First-principles data

cubic barium zirconium oxide [Pm-3m], +2% [111] uniaxial strain, lateral dimensions fixed by LAK => calculated lowest direct band-gap energy E_dir 4.022 eV [experiment: unstrained BaZrO3 (cubic perovskite, Pm-3m): smallest direct gap 4.86 eV (UV-visible transmittance)]
cubic double perovskite strontium magnesium tungstate, +3.6% biaxial strain in (001), no Poisson relaxation by DFT (PBEsol) => calculated lowest direct band-gap energy E_dir 2.854 eV [experiment: unstrained Sr2MgWO6 (I4/m): optical gap 3.6 eV (at room temperature, from the onset of optical absorption)]
SnGe2O6 [C222], on the lattice of SnSi2O6 by DFT (PBE) => calculated lowest direct band-gap energy E_dir 2.827 eV
K3ClI2 [P-3m1], +2.4% biaxial strain in the (11-20) plane by PBE0 => calculated lowest direct band-gap energy E_dir 5.333 eV
trigonal MgZn2O3 (magnesium zinc oxide) [P3m1], at 6 gigapascals by HSE06@PBE => calculated lowest direct band-gap energy E_dir 3.072 eV [experiment: MgZn2O3 (alloy, P63mc): band gap 3.99 eV (film, optical transmission)]
cubic TlAlO2 (thallium aluminum oxide) [Fd-3m] by DFT-LDA => calculated lowest direct band-gap energy E_dir 2.355 eV
MoSeTe [P-6m2], +1% biaxial strain in the (0001) plane by DFT-LDA => calculated lowest direct band-gap energy E_dir 0.638 eV
orthorhombic Ga2PAs [Pmc21], uniaxially strained by +2.4% along [010] by DFT (PBE) => calculated lowest direct band-gap energy E_dir 0.647 eV [experiment: GaP0.5As0.5 (alloy, F-43m): smallest direct gap 2.04 eV (polycrystal, 1e+17 carriers per cm³, 300 K, electroreflectance)]
xenotime yttrium(III) phosphate, applied [100]–[001] shear of +6.75% by HSE06@PBE => calculated lowest direct band-gap energy E_dir 7.989 eV [experiment: unstrained YPO4 (I41/amd): band gap 8.1 eV]
half-Heusler TiCoSb [F-43m], -3% biaxial strain in the (111) plane by LAK => calculated lowest direct band-gap energy E_dir 1.935 eV
orthorhombic MoW3S8 (molybdenum tungsten sulfide) [Imm2] by GFN1-xTB (tight binding) => calculated lowest direct band-gap energy E_dir 1.785 eV [experiment: Mo0.25W0.75S2 (alloy, P63/mmc): optical gap 1.9 eV (1 layer, reflectance contrast at room temperature)]
rhombohedral Ga2TeSe [R3m] by r2SCAN+rVV10 => calculated lowest direct band-gap energy E_dir 0.653 eV [experiment: GaTe0.5Se0.5 (alloy, monoclinic, C2/m): band gap 1.8 eV (nanostructure, photoluminescence)]
ZrSnS4 [P-3m1] by r2SCAN+rVV10 => calculated lowest direct band-gap energy E_dir 1.932 eV
BiSb3Se2Te4 [Cm], +1.6% biaxial strain in the (001) plane, other dimensions held by DFT (PBEsol) => calculated lowest direct band-gap energy E_dir 0.218 eV
Ba2ZrTiO6 [Fm-3m] by DFT-LDA => calculated lowest direct band-gap energy E_dir 2.398 eV
InGa2B2N5 [I-4m2] by PBE0 => calculated lowest direct band-gap energy E_dir 3.671 eV